Simulation summary

HfZr2TiN4 (R3m), neutral B interstitial, 32-atom cell by r2SCAN => electronic DOS in a window of about ±0.4 eV centered on the Fermi energy 0.329 states/eV per atom
orthorhombic LiP5 (Pna21, no. 33) by PBE => lattice parameter a 10.52 Å, b lattice parameter 6.701 Å, c 6.624 Å [measured: a = 10.439, b = 6.584, c = 6.545 Å (diffraction, on the paper's own axes)]
monoclinic ReMoW2S8 (Pm, no. 6) by rev-vdW-DF2 => volume per atom 18 Å3/atom
rhombohedral GeSb2Te4 (R3m, no. 160) by r2SCAN+rVV10 => volume per atom 31 Å3/atom